[PBEsol, harmonic, on the crystal relaxed again in that] orthorhombic gadolinium ferrite (No. 62): highest phonon at Γ with LO-TO splitting = 558 cm⁻¹
[r2SCAN] rutile zinc(II) fluoride: volume = 12 Å³ per atom; vs measured: volume = 11.56 Å³/atom (293 K, diffraction)